HSE06@PBE run on AlGa2P3(100) (Imm2), t_film = 11.7 Å finished: calculated Eg = 2.0 eV
PBE run on InP, (110) film, about 8 Å thick, with antimony in place of the outermost phosphorus finished: calculated Eg = 0.5 eV
PBE0 run on Al2GaNb3N8 (Pm) finished: calculated Eg = 3.5 eV
PBE+D3(BJ) run on ordered In0.8Al0.2P0.8Sb0.2 (I-4) finished: calculated Eg = 0.8 eV
HSEsol run on InTe(010) (C2/m), t_film = 8.8 Å finished: calculated Eg = 1.0 eV; vs experimental value: bulk InTe (I4/mcm): band gap 0.22 eV (polycrystal, optical absorption)
rVV10 run on rock-salt ZrN (Fm-3m), (001) surface, 13.7 Å film finished: calculated Eg = 0.0 eV; vs experimental value: bulk ZrN (Fm-3m): band gap 0 eV (a metal, no gap)
PBE run on Mo2W3Nb2(001) (C2/m), t_film = 14.0 Å finished: calculated Eg = 0.0 eV
PBE run on AlRu (R-3m) finished: calculated Eg = 0.0 eV; vs experimental value: AlRu (Pm-3m): band gap 0 eV (metallic, no gap)
HSE06@PBE run on wurtzite CdTe (P63mc), (11-20) surface, 11.6 Å film finished: calculated Eg = 2.0 eV; vs experimental value: CdTe (P63mc): band gap 1.47 eV (film, UV-Vis absorption)
SCAN run on B-Ta2O5 (C2/c), (001) surface, 5.4 Å film finished: calculated Eg = 3.1 eV; vs experimental value: bulk Ta2O5 (phase not stated): band gap 4.2 eV (300 K)
PBE run on ordered W0.5Mo0.5GeSi (P4mm) finished: calculated Eg = 0.0 eV
r2SCAN run on Sn(001) (Cmce), t_film = 6.5 Å finished: calculated Eg = 0.0 eV; vs experimental value: bulk Sn (α, Fd-3m): band gap 0.0 eV (0 K)